{"formula": "DyMg3", "sg": "Fm-3m, #225", "xc": "PBEsol", "remark": "not the ground state; doubtful: the run may have ended in a false, metastable or unconverged electronic or spin state", "DOS near EF (about ±0.2 eV) [states/eV per atom]": 4.670, "mean Fermi velocity ⟨vF⟩ [10⁵ m/s]": 0.608, "spin polarization P close to the Fermi level [%]": -92.21}
{"formula": "Pb4MgSSe4", "sg": "I4/m, #87", "xc": "PET-MAD-S 1.6 (machine-learned potential)", "average volume per atom [Å3/atom]": 27.4}
{"formula": "GaBiO2S", "sg": "P4mm, #99", "xc": "MS1", "formation energy per atom [eV per atom]": -1.21}
{"formula": "infinite-layer FeCaO2", "sg": "P4/mmm, #123", "case": "at 4 GPa", "xc": "OFR2", "total magnetic moment per atom [μB per atom]": 0.78}
{"formula": "Ti4Ir2Si3Ge", "sg": "Imma", "xc": "PBEsol", "DOS near EF (about ±0.4 eV) [states/eV per atom]": 0.562, "ΔE relative to the Amm2 configuration [meV atom⁻¹]": 3.409}
{"formula": "AuK5Cl4", "sg": "C2/m, #12", "xc": "PET-OMAD-S+D3(BJ) (machine-learned potential)", "remark": "without LO-TO splitting", "highest-frequency Γ mode without LO–TO splitting [1/cm]": 169}
{"formula": "Li3N", "sg": "Pm-3m", "xc": "HSE06", "computed energy band gap [eV]": 1.74, "experimental value": "Li3N (hexagonal alpha-Li3N, P6/mmm): band gap 2.18 eV (single crystal, optical measurement)"}
{"formula": "niobium trisulfide", "sg": "Cmcm, #63", "xc": "r²SCAN+D3(BJ)", "cell parameter a [Å]": 4.882, "lattice parameter b [Å]": 17.88, "c-axis lattice parameter [Å]": 3.344, "ρ [g/cm³]": 4.303, "mean distance to the closest neighbouring atom [Å]": 2.420, "experimental value": "NbS3 (distorted ZrSe3 type, P-1): density 4.143 g/cm³"}
{"formula": "copper(II) hexafluorozirconate", "sg": "I4/m, #87", "xc": "PBEsol", "ρ [g/cm³]": 3.479}
{"formula": "C4H9Cl2F3O3PSSb", "sg": "P2_1/c, #14", "xc": "r²SCAN+D3(BJ)-ATM", "remark": "doubtful: the cell isn't fully relaxed", "formation energy per atom [eV per atom]": -0.81}
{"formula": "Li2Ba2BiSb", "sg": "Imma", "case": "-1% biaxial strain in the (001) plane", "xc": "HSE06", "computed energy band gap [eV]": 0.67}
{"formula": "ordered Ge2Si2H3Cl5", "sg": "P-1, #2", "xc": "rVV10", "remark": "without LO-TO splitting", "highest-frequency Γ mode without LO–TO splitting [1/cm]": 2076}
{"formula": "Mg2SrP2", "sg": "I4/mmm, #139", "xc": "MACE-MPA-0 (machine-learned potential)", "average volume per atom [Å3/atom]": 22.6}
{"formula": "copper metavanadate", "sg": "P-1, #2", "xc": "HSE06", "average volume per atom [Å3/atom]": 13.1}
{"formula": "GaCoOsZr", "sg": "F-43m, #216", "xc": "PBEsol", "formation energy per atom [eV per atom]": -0.36}
{"formula": "Sn4MnNi3La2", "sg": "P-4m2, #115", "xc": "HSE06", "remark": "not the ground state", "computed energy band gap [eV]": 0.00}
{"formula": "Pb3In3Ir4", "sg": "P2/m, #10", "xc": "r²SCAN", "average volume per atom [Å3/atom]": 20.7}
{"formula": "B20-type manganese monogermanide", "case": "biaxially strained by -1% in the (111) plane", "xc": "PBEsol", "total magnetic moment per atom [μB per atom]": 0.90, "experimental value": "unstrained MnGe (cubic B20 (FeSi type), P213): saturation moment per atom 1 μB (ceramic, high-field magnetisation)"}
{"formula": "MnVO4", "sg": "Pmc21", "xc": "r²SCAN", "DOS near EF (about ±0.4 eV) [states/eV per atom]": 0.239, "spin polarization P close to the Fermi level [%]": 97.51, "largest atomic spin magnetic moment [μ_B]": 2.757}
{"formula": "Ag2AuSb4", "sg": "C2/m", "xc": "LDA", "lowest zone-centre optic mode frequency (negative when imaginary) [1/cm]": 38.32}
{"formula": "CoNi5Cu4", "sg": "P4/mmm", "xc": "LDA", "remark": "doubtful", "spin polarization P close to the Fermi level [%]": -31.06}
{"formula": "AgInGa5", "sg": "P4/mmm", "xc": "PBEsol+D3(BJ)+SOC", "DOS near EF (about ±0.2 eV) [states/eV per atom]": 0.387}
{"formula": "Ta2NbMo3", "sg": "I4/mmm", "case": "I4/mmm order with 67% unlike pairs", "xc": "PBEsol", "DOS near EF (about ±0.4 eV) [states/eV per atom]": 0.731, "ΔE relative to the P4/mmm configuration [meV atom⁻¹]": 0.592}
{"formula": "rhombohedral bismuth ferrite", "case": "[0001], [11-20] shear strain component = +1.8%", "xc": "vdW-DF-cx", "total magnetic moment per atom [μB per atom]": 0.00, "experimental value": "BiFeO3 (perovskite): saturation moment per atom 0.01 μB (in a saturating field, 5 K, weak ferromagnetism of canted antiferromagnet, epitaxial film, SQUID magnetometry)"}
{"formula": "Mg2LuBiO6", "sg": "R3", "xc": "r²SCAN", "C33 [GPa]": 209.6, "C44 [GPa]": 85.06, "ν_VRH": 0.261, "longitudinal sound speed in the polycrystalline material [km s⁻¹]": 5.821, "polycrystalline shear wave velocity [km s⁻¹]": 3.313, "Debye temperature from elastic constants [K]": 478.6}
{"formula": "GaAlS2Te", "sg": "Cc, #9", "xc": "r²SCAN0", "computed energy band gap [eV]": 3.88}
{"formula": "GaV2C", "sg": "P6_3/mmc, #194", "case": "uniaxially strained by +0.5% along [1-100]", "xc": "r²SCAN+rVV10", "average volume per atom [Å3/atom]": 11.7}
{"formula": "Ga4Mn", "sg": "Im-3m, #229", "case": "[110], [001] shear strain component = +1.5%", "xc": "HISS", "remark": "not the ground state", "total magnetic moment per atom [μB per atom]": 0.49}
{"formula": "AuYO2", "sg": "P6_3/mmc, #194", "case": "biaxially strained by +1% in the (0001) plane", "xc": "GLLB-SC", "computed direct gap Eg,dir [eV]": 4.924}
{"formula": "Zr2WTi2C5", "sg": "R-3m", "case": "at 8 GPa", "xc": "HSE12s", "average volume per atom [Å3/atom]": 10.8}
{"formula": "HgInAsSe", "sg": "R3m", "xc": "PET-OMat-S (machine-learned potential)", "average volume per atom [Å3/atom]": 30.3}
{"formula": "CuCoVNb5", "sg": "Pmm2, #25", "xc": "PET-OMat-S (machine-learned potential)", "average volume per atom [Å3/atom]": 16.1}